First-principles data

Crystal; Space group; Theory; Remark; Volume [Å³ per atom]; experiment
tetragonal Al2NAs; P-4m2; GGA-PBEsol; -; 16; -
cubic GaAgK2F6; Fm-3m; GGA-PBE; -; 16; -
rhombohedral MnNi; R-3m; PET-OMat-S (machine-learned potential); -; 11; MnNi (P4/mmm): volume = 11.89 Å³/atom (diffraction)
tetragonal Ni2Cu4CoPt; P4/mmm; EAM (force field); -; 12; -
trigonal CuSi2P3; P3m1; PET-OMat-S (machine-learned potential); -; 18; -
cubic Ga4P3N; P-43m; GGA-PBE; -; 18; -
tetragonal Al4CuRh; I422; GGA-PBEsol; -; 15; -
C40 niobium disilicide; -; MACE-MPA-0 (machine-learned potential); -; 15; volume = 14.60 Å³/atom (diffraction)
B1 lithium hydride; -; GGA-PBE; -; 8; volume = 8.16 Å³/atom (diffraction)
monoclinic TaAsO5; C2/c; MACE-MPA-0 (machine-learned potential); doubtful: it relaxed to a cell whose proportions differ from the given one's by over 8%; 15; -
ScHf2Zr2AlN2; P3m1; GGA-PBEsol; -; 17; -
hexagonal Al2B2P3N; P-6m2; rVV10; -; 19; -
TiMo; Cmmm; GGA-PBE; -; 16; -
tetragonal LiInO; P4/mmm; GGA-PBE; -; 14; -
TiW4; R-3m; GGA-PBE; -; 16; -
monoclinic ZnCdCl2Br2; Cm; r2SCAN+D3(BJ); -; 25; -